Computed values

According to DFT-PBEsol, ZrPt3Si3Ge (Pm, monoclinic) ((001) in-plane biaxial strain of -1%) has a lattice constant a of 5.601 Å, a lattice constant b of 3.788 Å, a lattice constant c of 6.018 Å, a density of 11.03 g/cm³, a mean distance to the nearest neighbour of 2.473 Å and a shortest distance from Zr to its first shell of neighbours of 2.620 Å.

According to DFT-PBE, TlBiS2 (R-3m, rhombohedral) has a volume of 27.7 Å³/atom. Experiment gives it a volume of 26.59 Å³/atom (295 K, diffraction).

According to SCAN, NbW2Mo (C2/m, monoclinic) (C2/m ordering, 67% unlike pairs) (remark: doubtful: it includes the strain energy of another functional's geometry) has an energy relative to the P2/m order of -0.046 meV/atom.

According to DFT-PBEsol, cubic AlLaO3 ([110] axis strained uniaxially by +3%) has a volume of 10.9 Å³/atom. Experiment gives unstrained AlLaO3 (Pm-3m) a volume of 11.11 Å³/atom (diffraction).

According to DFT-r2SCAN, K2VSi3O9 (R3, rhombohedral) has a net magnetic moment of 0.07 μB/atom.

According to DFT (LDA), Ba2Ru2N3F3 (Fmm2, orthorhombic) (under uniaxial strain of +1.6% in the [100] direction, other dimensions fixed) has a density of states within about 0.2 eV of the Fermi level of 0.198 states/eV per atom.

At the AM05 level, RuNbO4 (Cmmm, orthorhombic) (+2.25% [001]/[010] shear strain) shows a net magnetic moment of 0.14 μB/atom.

At the SevenNet-0 (machine-learned potential) level, Na6BiSbO8 (P2, monoclinic) ((100) in-plane biaxial strain of -1.5%) shows an energy relative to the unstrained cell of 2.369 meV/atom and a mean in-plane stress, positive in tension of -1.966 GPa.

At the DFT-PBEsol level, WMoO6 (P21) (-1.5% uniaxial strain along [010]) shows an energy relative to the unstrained cell of 0.833 meV/atom and a uniaxial stress, positive in tension of -1.281 GPa.

According to rVV10, HfSiCSn (P3m1) (on the lattice of GeSiCSn) has a mean distance to the nearest neighbour of 2.286 Å and a mean distance from the Hf site to its first shell of neighbours of 2.802 Å.

According to DFT (LDA), PbBe2Ge2 (P4/nmm, tetragonal) has a formation energy of 0.26 eV/atom.

At the MS2 level, SiO2 (P6_222, hexagonal) (remark: doubtful: it includes the strain energy of another functional's geometry) shows an energy relative to the P3221 structure of 9.74 meV/atom.

According to PET-OMAD-S (machine-learned potential), Ga3Li (Pm-3m, cubic) ((111) in-plane biaxial strain of -2.4%) has a lowest optical phonon at the zone centre (negative if imaginary) of 81.98 cm⁻¹.

At the PET-OMAD-S (machine-learned potential) level, cubic SrHfO3 shows a shear modulus (Hill average) of 99.22 GPa, a Young's modulus (Hill average) of 248.8 GPa, an elastic constant C11 of 355.2 GPa, an elastic constant C12 of 74.99 GPa, an elastic constant C44 of 78.53 GPa and a Poisson's ratio (Hill average) of 0.254. Experiment gives SrHfO3 (orthorhombic perovskite, Pnma) a shear modulus of 87.9 GPa (ceramic, 298 K, 91% dense, ultrasonic pulse-echo) and a Young's modulus of 220 GPa (ceramic, 298 K, 91% dense, ultrasonic pulse-echo).

According to DFT-PBEsol, ordered Ge0.5Si2.5N4 (Pm, monoclinic) ((010) in-plane biaxial strain of -2%) has a volume of 10.4 Å³/atom.

According to DFT-r2SCAN, ordered Ga0.875In0.125As (Pm, monoclinic) has a volume of 23.4 Å³/atom.